Hg2P3Cl [C2/c], (001) surface, 15.0 Å film
functional: PBE
remark: doubtful: a missing or small moment may come from starting with too little spin, or none
work function: 5.06 eV

In<sub>3</sub>Al<sub>2</sub>GaN<sub>6</sub> [Cm], arsenic-for-nitrogen substitution (site 4 of 4), 1/24 substitution
functional: PBEsol
lattice constant a: 5.795 Å
lattice constant b: 10.03 Å
lattice constant c: 5.873 Å
mean distance from the doped site to its 4 nearest neighbours: 2.379 Å
change in volume per atom: 2.981 %

VCrP<sub>2</sub>Se<sub>8</sub> [C2], isolated sheet, number of layers: 2
functional: HSE06
calculated band gap: 1.16 eV

CdZnSeTe [P3m1], (11-20) facet, 8.5 Å thick layer
functional: PBE+D3(BJ)
remark: doubtful: it includes the strain energy of another functional's geometry
surface energy: 0.28 J/m2

rock salt InN, (1 1 0) facet, 6.6 Å thick layer
functional: MACE-MPA-0 (machine-learned potential)
surface energy: 1.51 J/m2

CoTi, thin (110)-oriented layer, ≈8 Å thick, Ti → Mn substitution at the outermost Ti sites
functional: PBEsol
density of states within about 0.2 eV of the Fermi level: 0.791 states/eV per atom
spin polarisation near the Fermi level: -8.00 %
largest spin moment on one atom: 3.454 μB

orthorhombic SiS<sub>2</sub>
functional: PBE+D3(BJ)
volume: 23.8 Å³/atom
experimental value: volume 24.65 Å³/atom (diffraction)

ordered Mg<sub>0.25</sub>Zn<sub>0.75</sub>O [Cm], nitrogen-for-oxygen substitution (site 1 of 4), -2.4% (11-20) epitaxial strain, dopant fraction 1/16
functional: r2SCAN+D3(BJ)-ATM
remark: doubtful: it includes the strain energy of another functional's geometry
substitution energy: 5.76 eV